Computed values

HfMoNi6 [P-6m2]
functional: AM05
enthalpy of formation: -0.30 eV atom⁻¹

L12 Pt3Sn [Pm-3m]
functional: r²SCAN+SOC
enthalpy of formation: -0.35 eV atom⁻¹
experiment: formation enthalpy = -200.8 kJ/mol (298 K, direct calorimetry)

InBSb2 [P-4m2]
functional: PET-MAD-S 1.6 (machine-learned potential)
enthalpy of formation: 0.29 eV atom⁻¹

C2GeSi7 [Imm2]
functional: r²SCAN
enthalpy of formation: 0.28 eV atom⁻¹

ordered Rb2S0.5Se0.5 [P4/mmm]
functional: LAK
enthalpy of formation: -1.25 eV atom⁻¹

MgCu3B [Pm-3m]
functional: RPA@r²SCAN
enthalpy of formation: 0.08 eV atom⁻¹

NbRu3 [P63/mmc]
functional: SevenNet-0 (machine-learned potential)
enthalpy of formation: -0.15 eV atom⁻¹

TiVGe [Pmm2]
functional: SevenNet-0 (machine-learned potential)
remark: doubtful: it relaxed to a cell whose proportions differ from the given one's by over 8%
enthalpy of formation: -0.45 eV atom⁻¹